Calculations on Mg2CdZnO4 in P3m1 with PBE (remark: doubtful: it includes the strain energy of another functional's geometry) yield an E$_{form}$ of -1.9 eV per atom. Calculations on a neutral In vacancy (site 4 of 5) in In5PAs4 in Cm (30-atom cell, from the pure elements) with r2SCAN (remark: doubtful) yield a defect formation energy of 3.9 eV. Calculations on Mo2CrVN4(11-20) in P-3m1, no. 164 (thickness t = 4.2 Å) with PBE (remark: doubtful) yield a D(E) averaged from about 0.2 eV below to about 0.2 eV above E$_{F}$ of 0.632 states/eV per atom. With PBEsol, we obtain for the (110) surface of B2 MgAu in Pm-3m (9.2 Å film) (remark: doubtful) a D(E) averaged from about 0.2 eV below to about 0.2 eV above E$_{F}$ of 0.369 states/eV per atom. With LDA, we obtain for a nanosheet of trigonal platinum disulfide (PtS$_{2}$) in P$\bar{3}$m1, trigonal (4-layer slab) a valence band maximum below the vacuum level of 5.5 eV. Calculations on monoclinic ordered Si$_{0.5}$Ge$_{0.5}$ in C2/c, monoclinic with GFN1-xTB (tight binding) yield a D(E) averaged from about 0.4 eV below to about 0.4 eV above E$_{F}$ of 0.216 states/eV per atom. With PBEsol, we obtain for Fe substituting for Ru in RuAl2 in I4/mmm (under -0.5% of biaxial strain in the (001) plane, 1 in 9) (remark: doubtful) a total spin moment m$_{s}$ of the cell of 0.296 μ_B and a largest on-site spin moment of 0.320 μ_B. With LDA, we obtain for orthorhombic Al2 O5 Si1 in Cmcm, orthorhombic a calculated VBM–CBM gap of 5.6 eV. Experimentally, Al2 O5 Si1 (Pnma) has a band gap of 9.1 eV (single crystal, XPS valence edge plus core-level electron energy loss onset). Calculations on FeB-type titanium monosilicide(010) surface in Pnma, orthorhombic (3.6 Å thin film) with PBEsol yield a nearest-neighbor distance averaged over all atoms of 2.475 Å, a film thickness (nucleus to nucleus) of 2.104 Å and a shortest interatomic distance d$_{min}$ of 2.390 Å. Calculations on tetragonal C1 N1 Zr2(110) surface in P4/mmm, tetragonal (9.2 Å thin film) with PBE yield a N(E$_{F}$) of 0.202 states/eV per atom. With rSCAN, we obtain for the Ba$_{\mathrm{Sr}}$ defect in tetragonal strontium calcium titanium oxide SrCaTi$_{2}$O$_{6}$ in I$\bar{4}$2m, tetragonal (1/4 substitution) a calculated widest band gap in the vicinity of the Fermi level of 2.530 eV and a calculated HOMO-LUMO energy gap ΔE$_{HL}$ of 2.530 eV. Calculations on a (101)-oriented film of dicobalt boride (Co$_{2}$B) (~8 Å thick, outermost B replaced by C) with PBEsol yield a D(E) averaged from about 0.2 eV below to about 0.2 eV above E$_{F}$ of 1.183 states/eV per atom, a spin polarization near the Fermi level of -53.64 % and a largest on-site spin moment of 1.153 μ_B.